DFT-HSE06 predicts that NaLiSeO4 [#82] has a computed minimum direct band gap of 6.395 eV.
HISS+SOC gives LuMoO4Cl [P-1] a computed minimum direct band gap of 5.131 eV.
DFT-HSE06 predicts that the (100) surface plane of TaVO5 [#85] (slab thickness = 13.6 Å) has a computed minimum direct band gap of 3.243 eV.
DFT-HSE06 gives the (100) surface plane of In2GaAlTe4 [#121] (slab thickness = 12.4 Å) a computed minimum direct band gap of 0.652 eV.
HSEsol gives a 2D sheet of 12H-CdI2 [#164] (layer count 2) a computed minimum direct band gap of 3.464 eV. In the lab, CdI2 (P63mc) shows a smallest direct gap of 3.8 eV (at an unstated temperature, by optical reflectivity, on a single crystal).
HSEsol predicts that the (001) surface plane of celestite (SrSO4) (slab thickness = 10.3 Å) has a computed minimum direct band gap of 6.875 eV.
EV93 predicts that a 2D sheet of Sr2ZnO2I2 [#139] (layer count 2) has a computed minimum direct band gap of 3.217 eV.
DFT-HSE06 predicts that the (100) surface plane of BaSrMgAs2 [#36] (slab thickness = 4.5 Å) has a computed minimum direct band gap of 1.456 eV.
HSEsol predicts that a 2D sheet of Pd2Se3 [#63] (1L) has a computed minimum direct band gap of 1.462 eV.
DFT-HSE06 gives the (010) surface plane of Cs2TlAs [#38] (slab thickness = 8.4 Å) a computed minimum direct band gap of 0.358 eV.
DFT-PBEsol predicts that the (0001) surface plane of LaYO3 [#148] (slab thickness = 10.2 Å) has a computed minimum direct band gap of 2.093 eV.
HISS gives the (11-20) surface plane of ilmenite-type ZnSiO3 [#148] (slab thickness = 7.1 Å) a computed minimum direct band gap of 5.713 eV.